Calculated properties

Crystal & Symmetry & System & Theory & Result & observed \\
\hline
tetragonal RuCu$_{3}$Al$_{4}$ & P4/mmm & - & r²SCAN & unit cell dimension a 4.178 Å; length of lattice vector c 5.947 Å; crystal density 6.393 g cm⁻³; average nearest-neighbor distance 2.562 Å & - \\
Ti3CrAl2C2 & P3m1 & - & r²SCAN & unit cell dimension a 3.000 Å; length of lattice vector c 13.40 Å; crystal density 4.349 g cm⁻³; average nearest-neighbor distance 2.237 Å & - \\
LaAuCuGa2 & P4/nmm & +1% biaxial strain in the (001) plane & r²SCAN & unit cell dimension a 4.399 Å; length of lattice vector c 10.14 Å; crystal density 9.122 g cm⁻³; average nearest-neighbor distance 2.653 Å; d$_{min}$(Cu–first shell) 2.405 Å; longest Cu–neighbour distance in the first coordination sphere 2.503 Å & - \\
tetragonal Sr$_{2}$Pt$_{4}$Ga$_{3}$Al & P$\bar{4}$m2 & under uniaxial strain of -1% in the [001] direction & r²SCAN & unit cell dimension a 4.261 Å; length of lattice vector c 10.77 Å; crystal density 10.12 g cm⁻³; average nearest-neighbor distance 2.692 Å; d$_{min}$(Al–first shell) 2.548 Å; longest Al–neighbour distance in the first coordination sphere 2.548 Å & - \\
Ca3GeO & Imma & +0.75% uniaxial strain along [010] & HSE06 & unit cell dimension a 6.658 Å; lattice constant b 9.500 Å; length of lattice vector c 6.677 Å; crystal density 3.285 g cm⁻³; average nearest-neighbor distance 2.518 Å; d$_{min}$(Ca–first shell) 2.363 Å & Ca3GeO (Imma): a = 6.676, b = 9.441, c = 6.676 Å (single crystal, 100 K, single-crystal XRD, on the paper's own axes) \\
monoclinic Ti$_{6}$Si$_{2}$BC & C2/m & (001) in-plane biaxial strain of -1% & r²SCAN & unit cell dimension a 10.23 Å; lattice constant b 3.190 Å; length of lattice vector c 8.389 Å; crystal density 4.440 g cm⁻³; average nearest-neighbor distance 2.231 Å; d$_{min}$(Si–first shell) 2.608 Å & - \\
tetragonal Sr$_{2}$Pt$_{3}$AuGa$_{4}$ & P$\bar{4}$m2 & - & r²SCAN & unit cell dimension a 4.479 Å; length of lattice vector c 10.08 Å; crystal density 10.15 g cm⁻³; average nearest-neighbor distance 2.706 Å; d$_{min}$(Pt–first shell) 2.511 Å; longest Pt–neighbour distance in the first coordination sphere 2.576 Å & - \\
monoclinic Sb$_{2}$SSe$_{2}$ & C2/m & at 0.5 GPa & r2SCAN+D3(BJ) & unit cell dimension a 14.02 Å; lattice constant b 3.942 Å; length of lattice vector c 9.730 Å; crystal density 5.418 g cm⁻³; average nearest-neighbor distance 2.618 Å; average distance from the Sb site to its first coordination shell 2.762 Å & - \\
monoclinic In$_{5}$GaN$_{2}$As$_{4}$ & Cm & (010) in-plane biaxial strain of -2% & r²SCAN & unit cell dimension a 20.45 Å; lattice constant b 4.050 Å; length of lattice vector c 6.873 Å; crystal density 6.011 g cm⁻³; average nearest-neighbor distance 2.309 Å; d$_{min}$(As–first shell) 2.493 Å & - \\
Sr4Sc2C & I41/amd & at 1.5 GPa & r²SCAN & unit cell dimension a 5.423 Å; length of lattice vector c 32.97 Å; crystal density 3.100 g cm⁻³; average nearest-neighbor distance 2.822 Å; d$_{min}$(C–first shell) 2.613 Å; longest C–neighbour distance in the first coordination sphere 2.719 Å & - \\
MoAs2 & Cmc21 & +2% biaxial strain in the (001) plane & r²SCAN & unit cell dimension a 3.342 Å; lattice constant b 12.00 Å; length of lattice vector c 5.248 Å; crystal density 7.756 g cm⁻³; average nearest-neighbor distance 2.477 Å; d$_{min}$(As–first shell) 2.413 Å & - \\
trigonal ZnGa$_{2}$S$_{4}$ (zinc thiogallate) & P$\bar{3}$m1 & - & HSE06+D3 & unit cell dimension a 3.688 Å; length of lattice vector c 24.49 Å; crystal density 3.834 g cm⁻³; average nearest-neighbor distance 2.281 Å; d$_{min}$(Ga–first shell) 2.189 Å; longest Ga–neighbour distance in the first coordination sphere 2.617 Å & ZnGa2S4 (I-4): density = 3.7 g/cm³ \\
orthorhombic Zr$_{2}$Al$_{3}$ & Fdd2 & (001) in-plane biaxial strain of -2% & r²SCAN & unit cell dimension a 9.393 Å; lattice constant b 13.66 Å; length of lattice vector c 5.633 Å; crystal density 4.840 g cm⁻³; average nearest-neighbor distance 2.702 Å; d$_{min}$(Al–first shell) 2.609 Å & Zr2Al3 (Fdd2): a = 9.601, b = 13.91, c = 5.578 Å (on the paper's own axes); unstrained Zr2Al3 (Fdd2): density = 4.7 g/cm³ (X-ray density) \\
orthorhombic Cd$_{4}$MgHgSe$_{4}$Te$_{2}$ & Pmm2 & at 3 GPa & HSE06 & unit cell dimension a 4.361 Å; lattice constant b 4.365 Å; length of lattice vector c 18.27 Å; crystal density 5.948 g cm⁻³; average nearest-neighbor distance 2.632 Å; d$_{min}$(Cd–first shell) 2.622 Å & - \\
fluorite-type platinum dialuminide & Fm$\bar{3}$m & under uniaxial strain of -1% in the [111] direction & r²SCAN & unit cell dimension a 5.895 Å; crystal density 8.078 g cm⁻³; average nearest-neighbor distance 2.543 Å; d$_{min}$(Pt–first shell) 2.543 Å; longest Pt–neighbour distance in the first coordination sphere 2.556 Å; mean transverse normal strain 0.333 % & unstrained PtAl2 (Fm-3m): density = 7.963 g/cm³ (X-ray); unstrained PtAl2 (cubic, Fm-3m): a = 5.922 Å \\
GaBi & I4/m & at 2 GPa & r²SCAN & unit cell dimension a 11.20 Å; length of lattice vector c 3.208 Å; crystal density 9.207 g cm⁻³; average nearest-neighbor distance 2.875 Å; d$_{min}$(Bi–first shell) 2.966 Å; longest Bi–neighbour distance in the first coordination sphere 3.827 Å & - \\
rhombohedral PrAlH$_{6}$ & R$\bar{3}$m & - & PBEsol & unit cell dimension a 6.278 Å; length of lattice vector c 6.090 Å; crystal density 4.169 g cm⁻³; average nearest-neighbor distance 1.805 Å & a = 6.411, c = 6.212 Å (powder, diffraction refinement) \\
tetragonal TiCr$_{5}$Ge$_{2}$ & P$\bar{4}$m2 & at 12 GPa & r²SCAN & unit cell dimension a 4.548 Å; length of lattice vector c 4.525 Å; crystal density 8.039 g cm⁻³; average nearest-neighbor distance 2.307 Å; average distance from the Cr site to its first coordination shell 2.622 Å & - \\
TaPtSe4 & P2/m & at 0.5 GPa & r2SCAN+D3(BJ) & unit cell dimension a 5.889 Å; lattice constant b 3.636 Å; length of lattice vector c 6.265 Å; crystal density 8.565 g cm⁻³; average nearest-neighbor distance 2.545 Å; d$_{min}$(Ta–first shell) 2.556 Å & - \\
orthorhombic FeCo$_{3}$Ni$_{4}$ & Immm & (100) in-plane biaxial strain of +1.6% & r²SCAN & unit cell dimension a 3.412 Å; lattice constant b 3.615 Å; length of lattice vector c 14.12 Å; crystal density 8.913 g cm⁻³; average nearest-neighbor distance 2.444 Å; d$_{min}$(Co–first shell) 2.432 Å & - \\
tetragonal LiAg$_{2}$TaSe$_{4}$ & I$\bar{4}$ & - & HSE06 & unit cell dimension a 6.013 Å; length of lattice vector c 11.68 Å; crystal density 5.660 g cm⁻³; average nearest-neighbor distance 2.493 Å; d$_{min}$(Li–first shell) 2.562 Å; longest Li–neighbour distance in the first coordination sphere 2.562 Å & - \\
monoclinic Mg$_{2}$TaN$_{3}$ & C2/c & under uniaxial strain of +0.75% in the [010] direction & HSE06 & unit cell dimension a 9.435 Å; lattice constant b 6.199 Å; length of lattice vector c 5.660 Å; crystal density 6.145 g cm⁻³; average nearest-neighbor distance 2.007 Å; d$_{min}$(N–first shell) 1.918 Å & - \\
cubic CaF$_{2}$ (calcium fluoride) & Fm$\bar{3}$m & under uniaxial strain of -1% in the [111] direction & HSE06 & unit cell dimension a 5.462 Å; crystal density 3.183 g cm⁻³; average nearest-neighbor distance 2.349 Å; d$_{min}$(Ca–first shell) 2.349 Å; longest Ca–neighbour distance in the first coordination sphere 2.370 Å; mean transverse normal strain 0.329 % & unstrained CaF2 (Fm-3m): density = 3.18 g/cm³ (natural); unstrained CaF2 (fluorite type, Fm-3m): a = 5.463 Å \\
trigonal Mo$_{2}$Re$_{2}$S$_{7}$Se & P3m1 & at 1.5 GPa & r2SCAN+D3(BJ) & unit cell dimension a 3.192 Å; length of lattice vector c 23.93 Å; crystal density 6.821 g cm⁻³; average nearest-neighbor distance 2.398 Å; d$_{min}$(Re–first shell) 2.371 Å; longest Re–neighbour distance in the first coordination sphere 2.389 Å & - \\
tetragonal Ta$_{3}$B$_{2}$ & P4/mbm & (110) in-plane biaxial strain of -4.5% & r²SCAN & unit cell dimension a 6.152 Å; length of lattice vector c 3.145 Å; crystal density 15.80 g cm⁻³; average nearest-neighbor distance 2.203 Å; d$_{min}$(B–first shell) 1.806 Å; longest B–neighbour distance in the first coordination sphere 1.970 Å & unstrained Ta3B2 (P4/mbm): density = 15 g/cm³ (X-ray); unstrained Ta3B2 (U3Si2 type, P4/mbm): a = 6.184 Å \\
Zr4S2Se5Te & P3m1 & +1.5% biaxial strain in the (0001) plane & r2SCAN+D3(BJ) & unit cell dimension a 3.833 Å; length of lattice vector c 24.52 Å; crystal density 5.064 g cm⁻³; average nearest-neighbor distance 2.676 Å; d$_{min}$(Se–first shell) 2.669 Å; longest Se–neighbour distance in the first coordination sphere 2.717 Å & - \\
monoclinic Cd$_{2}$Sn$_{2}$PSb$_{3}$ & C2 & (001) in-plane biaxial strain of +1.2% & r²SCAN & unit cell dimension a 14.22 Å; lattice constant b 6.513 Å; length of lattice vector c 6.313 Å; crystal density 5.441 g cm⁻³; average nearest-neighbor distance 2.677 Å; d$_{min}$(Sn–first shell) 2.576 Å & - \\
trigonal NbWMoS$_{6}$ & P3m1 & under uniaxial strain of +1.5% in the [11$\bar{2}$0] direction & r2SCAN+D3(BJ) & unit cell dimension a 3.226 Å; length of lattice vector c 18.20 Å; crystal density 5.668 g cm⁻³; average nearest-neighbor distance 2.420 Å; d$_{min}$(S–first shell) 2.406 Å; longest S–neighbour distance in the first coordination sphere 2.454 Å & - \\
trigonal V$_{3}$Se$_{4}$Te$_{2}$ & P3m1 & ferromagnetic order & rev-vdW-DF2 & unit cell dimension a 3.389 Å; length of lattice vector c 20.14 Å; crystal density 6.003 g cm⁻³; average nearest-neighbor distance 2.566 Å & - \\
orthorhombic RhIn$_{2}$ & Fddd & - & r²SCAN & unit cell dimension a 5.312 Å; lattice constant b 9.942 Å; length of lattice vector c 18.05 Å; crystal density 9.268 g cm⁻³; average nearest-neighbor distance 2.727 Å & - \\
rhombohedral V$_{4}$W & R$\bar{3}$m & - & r²SCAN & unit cell dimension a 4.279 Å; length of lattice vector c 13.08 Å; crystal density 9.311 g cm⁻³; average nearest-neighbor distance 2.590 Å & - \\
V4TiC5 & R-3m & at 6 GPa & r²SCAN & unit cell dimension a 2.937 Å; length of lattice vector c 35.97 Å; crystal density 5.780 g cm⁻³; average nearest-neighbor distance 2.066 Å; d$_{min}$(Ti–first shell) 2.116 Å; longest Ti–neighbour distance in the first coordination sphere 2.116 Å & - \\